1. rhombohedral CdB2PbO6 [No. 148], -1.2% biaxial strain in the (10-10) plane: PET-OMat-S (machine-learned potential) V/N 11.7 Å^3/atom
2. orthorhombic KBaI3 [No. 63]: DFT (PBEsol) V/N 46.0 Å^3/atom
3. monoclinic AlGaV2O8 [No. 12]: MS-B86bl V/N 11.5 Å^3/atom
4. Li2NbSbO6 [R-3]: optPBE-vdW V/N 10.8 Å^3/atom
5. monoclinic Zn2PdPt3Si4 [No. 5]: DFT (PBEsol) V/N 15.9 Å^3/atom
6. tetragonal BaInAlTe4 [No. 125]: DFT (r2SCAN) V/N 38.2 Å^3/atom
7. tetragonal TaPd6Al [No. 123]: DFT (PBEsol) V/N 14.6 Å^3/atom
8. rhombohedral MgCdZn3Se5 [No. 160]: DFT-LDA V/N 23.7 Å^3/atom
9. cubic Al4PN3 [No. 215]: DFT (PBEsol) V/N 12.6 Å^3/atom
10. Ga4As2PSb [I-4]: BEEF-vdW V/N 24.8 Å^3/atom
11. tetragonal Zn2LaInSi [No. 107]: DFT (r2SCAN) V/N 20.8 Å^3/atom
12. tetragonal GdCoSi [No. 129]: SOGGA V/N 16.9 Å^3/atom
13. monoclinic WMo2STe3Se2 [No. 8], -3% biaxial strain in the (001) plane: rVV10 V/N 23.0 Å^3/atom
14. tetragonal HfZrSn [No. 129]: BEEF-vdW V/N 23.0 Å^3/atom
15. tetragonal ZrAgGa2 [No. 123], at 1.5 GPa: r2SCAN+SOC V/N 17.3 Å^3/atom
16. LaAuN [P4/nmm]: DFT (PBEsol) V/N 17.7 Å^3/atom
17. Ni5BiTe2 [I4/mmm]: DFT-LDA V/N 16.5 Å^3/atom
18. monoclinic Cu2HgTiSSe3 [No. 8]: hybrid DFT (HSE06) V/N 22.9 Å^3/atom
19. tetragonal Zn4SSe2Te [No. 121]: r2SCAN0+SOC V/N 23.2 Å^3/atom
20. trigonal BaSrSeSO8 [No. 156]: DFT (PBEsol) V/N 17.6 Å^3/atom
21. trigonal In2GaAs2Sb [No. 156], -1.6% uniaxial strain along [0001]: TM V/N 28.0 Å^3/atom
22. ZnLa2N2 [I4/mmm]: optB86b-vdW V/N 17.9 Å^3/atom
23. orthorhombic InBSb2 [No. 21]: DFT (PBEsol) V/N 21.8 Å^3/atom
24. zinc-blende mercuric selenide: N12-SX V/N 29.6 Å^3/atom [observed: volume 28.15 Å³/atom (diffraction)]